First-principles data

Compound & Symmetry & Case & Method & Remark & Result & experiment \\
\hline
PtO$_2$ (platinum dioxide) & - & ultrathin sheet, two layers, parallel, O over O & PBE+D3(BJ) & - & ionization energy 6.9 eV & - \\
Zr2TaNbC2N2 & Pc & 2 + 2 superlattice & PET-OMat-S (machine-learned potential) & - & formation energy -1.1 eV per atom & - \\
hexagonal nickel nitride & - & - & MACE-MPA-0 (machine-learned potential) & - & formation energy 0.0 eV per atom & - \\
InGaSSe & - & ultrathin sheet, two layers, turned 180°, Se over a hollow & PBE+D3(BJ) & - & binding energy of the two layers 0.296 J/m² & - \\
Li$_2$TaNbO$_6$ & No. 146 & 2 + 2 superlattice & PBEsol & - & calculated band gap 3.5 eV & - \\
NbSSe & Cm & - & r2SCAN & doubtful: it includes the strain energy of another functional's geometry & formation energy -1.1 eV per atom & - \\
CuAgAl$_2$Se$_4$ & No. 82 & 1 + 1 superlattice & PBE & - & electron effective mass 0.12 electron masses & - \\
simple hexagonal tin & - & - & SevenNet-0 (machine-learned potential) & - & volume 29 Å³ per atom & Sn (I41/amd): volume = 27.05 Å³/atom (diffraction) \\